Simulation summary

r2SCAN+rVV10 gives monoclinic AuTlBr4 [#12] (-1.5% biaxial strain parallel to (010)) a volume of 31.7 Å³ per atom.

GFN1-xTB (tight binding) predicts that CuPt-type In0.5Al0.5P (ε_[0001] = -1%, uniaxial) has a volume of 23.7 Å³ per atom.

GGA-PBEsol gives rhombohedral BaZn [#166] a volume of 37.3 Å³ per atom.

HSE predicts that TaHfMo2P4 [Amm2] has a volume of 15.4 Å³ per atom.

GGA-PBEsol gives tetragonal Ta2NbRu2Cu [#99] a volume of 15.3 Å³ per atom.

PBEsol+D3(BJ) gives Ag2HgSiSTe3 [Cm] a volume of 26.6 Å³ per atom.

TM predicts that Zr2PdAu [Fm-3m] has a volume of 19.0 Å³ per atom.

GGA-PBEsol gives monoclinic Mg2SnPbS2Se2 [#8] (ε_[001] = +2%, uniaxial) a volume of 22.7 Å³ per atom.

r²SCAN predicts that Ra3Sr3SO5 [Cm] has a volume of 22.5 Å³ per atom.

WC predicts that hexagonal FeGa2Si [#194] has a volume of 13.6 Å³ per atom.

r²SCAN predicts that Ba2SSe [R-3m] has a volume of 34.8 Å³ per atom.

r²SCAN gives wurtzite CdTe a volume of 35.3 Å³ per atom. In experiments on CdTe (F-43m), the volume is 34.01 Å³/atom (diffraction).